1. monoclinic Cs₂Ge₂Br₃I₃ in Cm, -3.6% biaxial strain parallel to (001): LDA calculated lowest direct bandgap 0.382 eV
2. wurtzite AlP in P6₃mc, under 1 GPa pressure: PBE0@PBE calculated lowest direct bandgap 3.926 eV; vs experimental value: AlP (F-43m) at ambient pressure: smallest direct gap = 3.6 eV (298 K)
3. β-TaNO in P2₁/c, uniaxial [001] strain of -3.6%, laterally clamped: HSE06@PBE calculated lowest direct bandgap 3.293 eV; vs experimental value: unstrained TaNO (P21/c): smallest direct gap = 2.67 eV (powder, optical)
4. ReO3-type WO₃, uniaxial [001] strain of +2%, laterally clamped: LDA calculated lowest direct bandgap 1.457 eV; vs experimental value: unstrained WO3 (P21/c): smallest direct gap = 3.5 eV (direct optical gap, photoelectrochemical)
5. Pb2ZrTiO6 in I4/m: PBEsol calculated lowest direct bandgap 2.209 eV
6. BiSbSe₃, two-dimensional crystal: HSE06@PBE calculated lowest direct bandgap 1.486 eV
7. stannite HgCu₂GeS₄, uniaxial [110] strain of +2.25%: r2SCAN calculated lowest direct bandgap 0.210 eV; vs experimental value: unstrained HgCu2GeS4 (high-temperature orthorhombic, Pmn21): band gap = 1.6 eV
8. In4GaSc3N8 in P3m1: PBEsol calculated lowest direct bandgap 0.848 eV
9. cubic HfZrPb₂O₆ in Fm3̄m: WC calculated lowest direct bandgap 2.298 eV
10. orthorhombic Ge₂Si in Imm2: HSE06 calculated lowest direct bandgap 1.748 eV
11. LiCuO in I4/mmm: GLLB-SC calculated lowest direct bandgap 3.085 eV
12. MoSSe, two-dimensional crystal, in-plane ε_xx = ε_yy = +2%: PBE0@PBE calculated lowest direct bandgap 2.486 eV
13. cubic WNa₂O₄ in Fd3̄m, +0.8% biaxial strain parallel to (001): PBE calculated lowest direct bandgap 4.879 eV
14. InSe, two-dimensional crystal, uniaxially strained by +2% along a shortest lattice vector: rSCAN calculated lowest direct bandgap 2.322 eV
15. cubic SnSi₃C₄ in P4̄3m, uniaxial [111] strain of -0.5%: GW (G₀W₀@PBE) calculated lowest direct bandgap 2.450 eV
16. GaN: PBE0@PBE calculated lowest direct bandgap 3.854 eV; vs experimental value: band gap = 3.44 eV (wurtzite, 300 K)
17. cubic TiBaO₃: GW (G₀W₀@LDA) calculated lowest direct bandgap 3.249 eV; vs experimental value: band gap = 3.41 eV (thermal gap from high-temperature equilibrium conductivity (above 600 C), conductivity minimum vs PO2)
18. cubic NbLi₃S₄ in P4̄3m: WC calculated lowest direct bandgap 3.075 eV
19. orthorhombic Pd₃Rb₂Se₄ in Fddd: LAK calculated lowest direct bandgap 1.303 eV
20. rhombohedral AlScO₃ in R32: PBE0 calculated lowest direct bandgap 7.095 eV
21. 3R-WS₂, under 1 GPa pressure: LDA calculated lowest direct bandgap 2.004 eV; vs experimental value: WS2 (3R, R3m) at ambient pressure: smallest direct gap = 2.06 eV (77 K, A exciton transition energy, exciton binding not added)
22. niningerite (MgS): HSE06@PBE calculated lowest direct bandgap 4.956 eV
23. orthorhombic GaAl₂P₃ in Imm2: PBE+D3(BJ) calculated lowest direct bandgap 1.918 eV
24. trigonal AlIn₅P₄As₂ in P3m1, biaxially strained by -3% in the (0001) plane, cell otherwise fixed: SCAN calculated lowest direct bandgap 0.923 eV